Calculations on triclinic BeZnGe₂P₂As₂ (space group P1) with HSE06 hybrid DFT yield a mean atomic volume of 19.9 Å3/atom.

Calculations on cubic Ca₃InO (space group Pm3̄m) (at 6 GPa) with DFT-LDA yield a mean atomic volume of 19.8 Å3/atom.

With SevenNet-0 (machine-learned potential), we obtain for tetragonal MgGa₂Te₄ (space group I4̄) a mean atomic volume of 33.2 Å3/atom.

Calculations on LaYO2 (space group R-3m) with HISS yield a mean atomic volume of 20.8 Å3/atom.

Calculations on monoclinic Gd₂Si₂O₇ (space group C2/m) with rigid-ion Morse (force field) yield a mean atomic volume of 13.6 Å3/atom. Experimentally, Gd2Si2O7 (P-1) has a volume of 12.29 Å³/atom (diffraction).

With DFT-LDA, we obtain for tetragonal MgC₂ (space group P4₂/mnm) ((001) biaxial strain, ε = +1%) a mean atomic volume of 12.3 Å3/atom.

Calculations on tetragonal TiPtAuLi (space group I4̄m2) with HSE06 hybrid DFT yield a mean atomic volume of 15.0 Å3/atom.

With PET-OMAD-S (machine-learned potential), we obtain for Sn6Si3Ge (space group R3m) (at 1.5 GPa) a mean atomic volume of 27.9 Å3/atom.